Calculated properties

Ca2S4Zr (space group Pbam, orthorhombic) / r2SCAN / volume: 22.9 Å³ per atom
F11NaNiZr2 (space group C2/m, monoclinic) / r2SCAN+U / volume: 14.1 Å³ per atom [measured: volume = 13.85 Å³/atom (293 K, diffraction)]
C4Dy2Fe (space group Ibam, orthorhombic) / r2SCAN / volume: 12.8 Å³ per atom
B6O18Sr7Zr (space group R-3, rhombohedral) / r2SCAN / volume: 13.3 Å³ per atom
rutile PtO2 (space group P42/mnm) / r2SCAN / volume: 10.9 Å³ per atom
BeCd4Te5 (space group I-4, tetragonal) / r2SCAN+rVV10 / volume: 31.7 Å³ per atom
MnPdO4 (space group C2/m) / r2SCAN+U+rVV10 / volume: 10.9 Å³ per atom
Co2LiO4 (space group C2/c, monoclinic) / r2SCAN+U / volume: 9.0 Å³ per atom
Cd2SnSiAs4 (space group I-42m) / r2SCAN+rVV10 / volume: 25.7 Å³ per atom
Ca3InP3 (space group Pnma, orthorhombic) / r2SCAN / volume: 24.1 Å³ per atom
potassium trifluorochromate(II) (space group C2/m, monoclinic) / r2SCAN+U / volume: 14.6 Å³ per atom [measured: volume = 14.55 Å³/atom (diffraction)]
NdS6Tm3 (space group P21/m, monoclinic) / r2SCAN / volume: 22.9 Å³ per atom